First-principles data

compound  space group  case  method  calculated bandgap energy [eV]  experimental value
ZnC4H4SeS3  P1  -  PBEsol  2.04  -
low-temperature orthorhombic sodium cyanide  Pmmn, No. 59  -  HSE06  6.86  -
CsCl-type rhodium aluminide  -  -  HSE12s  0.00  -
TiAs2O6F2  P-3, No. 147  -  evGW0@PBEsol  6.68  -
CoNiCu2  I-4m2  -  HSE06  0.00  -
ordered W0.2Mo0.8C  P-6m2, No. 187  -  LDA  0.00  -
ordered AlAs0.25P0.75  P3m1, No. 156  -  GW (G₀W₀@PBE)  2.40  -
TiCrRu4Ir2  Cmmm, No. 65  -  LDA  0.00  -
aluminum arsenide (AlAs)  -  (110) in-plane biaxial strain of +0.75%  TM  1.38  unstrained AlAs (F-43m): band gap = 2.16 eV (approximate)
Mg2Zn3STe4  R3m, No. 160  -  HSE06  2.13  -
Si5C  I-4m2, No. 119  -  rSCAN  0.00  -
Fe2NiPb  F-43m  -  PBEsol  0.00  -
Fr2CuAgTiS4  C222, No. 21  -  PBEsol  1.52  -
indium sulfide bromide (InSBr)  P3m1, No. 156  -  r2SCAN+D3(BJ)  2.75  -
TiPtAl2  P4/mmm  on the lattice of TiCuAl2  HSE06  0.00  -
K3BO3  P63/m, No. 176  cell parameters taken from Tl3BO3  HISS  3.04  -
CuAu-ordered GaAlN2  P-4m2  at 12 GPa  r2SCAN  3.77  -
HfZrSe2Te2  C2/m, No. 12  under biaxial strain of -2.4% in the (100) plane, other dimensions fixed  rev-vdW-DF2  0.00  -
bismuth tungstate (Bi2WO6)  Aea2, No. 41  at 2 gigapascals  HSE06  3.13  -
zinc-blende GaAs  F-43m  -  HSE06  1.35  band gap = 1.42 eV (300 K, bulk)
post-perovskite MgGeO3  Cmcm  -1% biaxial strain in the (100) plane  PBEsol  2.88  unstrained MgGeO3 (Pbca): optical gap = 5.68 eV (polycrystal, 295 K, diffuse reflectance)
Sc2InN3  P-3m1, No. 164  -  WC  0.97  -
Pb2TeCl2  C2/m, No. 12  -  HSE06  2.40  -
SnGe2SiSe8  P-4, No. 81  -  sX-LDA  1.99  -